formula	symmetry	system	functional	remark	result	expt.
ordered Cd₀.₈Hg₀.₂Te	Cm	neutral Hg-on-Te antisite (site 5 of 5), 30-atom supercell	DFT-PBEsol	-	calculated width of the largest electronic gap close to E_F 0.707 eV	undoped Cd0.8Hg0.2Te (alloy, F-43m): band gap = 1.05 eV (300 K, optical transmission)
Ir5 Ta1(010) surface	Cmmm	17.4 Å slab	hybrid DFT (HSE06)	-	DOS within ~0.2 eV of E_F 0.606 states/eV per atom	-
Cl2 Cs1 Tl1	R3m	substitutional Cd on the Tl site, doped with 14.3% cadmium	DFT (LDA)	-	calculated width of the largest electronic gap close to E_F 1.938 eV; calculated E_LUMO − E_HOMO 0.284 eV	-
ordered Sc₀.₅Al₀.₅N	Pmc2₁	-	DFT-PBEsol	-	density ρ 3.545 g/cm^3; average nearest-neighbor distance 1.937 Å	-
Mg3Y2	P4/mmm	-	DFT (r2SCAN)	-	heat of formation -0.1 eV/atom	-
HfIr2Zn	Fm-3m	(110) surface, 4.4 Å film	DFT (r2SCAN)	-	average nearest-neighbor distance 2.591 Å; film thickness measured between the outermost atomic centers 2.403 Å; shortest interatomic distance 2.575 Å	-
B1 Ba1 Se4 Y1	P2₁/m	substitutional I on the Se site (site 1 of 3), 1 of 16 replaced	DFT-PBEsol	-	substitution energy E_sub 0.8 eV	-
MgYLuNi9	R3m	-	DFT (r2SCAN)	-	longitudinal sound speed in the polycrystalline material 5.380 km/s; isotropic aggregate V_S 2.869 km/s; Debye temperature derived from elastic moduli 402.0 K	-
Mg2 Rh1 Sr1	R3m	-	DFT (r2SCAN)	-	DOS within ~0.2 eV of E_F 0.455 states/eV per atom; Fermi velocity averaged over the Fermi surface 5.353 10⁵ m/s	-
Ca1 Pt2 Y1(110) surface	P4/mmm	12.2 Å slab	DFT-PBEsol	-	workfunction 3.2 eV	-
S4 V1 Zr1(010) surface	Pc	18.1 Å slab	HSE03	-	largest on-site spin moment 1.774 μB	-
ordered CdSe₀.₄Te₀.₆(100) surface	Imm2	6.7 Å slab	DFT (r2SCAN)	-	ionization potential (IP) 5.6 eV	-
Mn1 Se4 Ta2	P1̄	substitutional Mo on the Mn site, 1 of 4 replaced	vdW-DF-cx	-	DOS within ~0.4 eV of E_F 0.429 states/eV per atom; spin polarization near the Fermi level 1.58 %; total spin moment m_s of the cell 3.522 μB; largest on-site spin moment 4.008 μB	-
La2 O1 Se2	Cmc2₁	-	DFT (r2SCAN)	doubtful	reciprocal of the direction-averaged inverse hole effective mass 0.980 m₀	-
Co5 Fe1 Ni6	Immm	-	DFT (r2SCAN)	-	DOS within ~0.4 eV of E_F 0.746 states/eV per atom; spin polarization near the Fermi level -64.30 %; largest on-site spin moment 3.051 μB	-
Ga4 Mn5 V1	P4/mmm	-	WC	doubtful	DOS within ~0.2 eV of E_F 0.663 states/eV per atom; spin polarization near the Fermi level -40.45 %; largest on-site spin moment 2.509 μB	-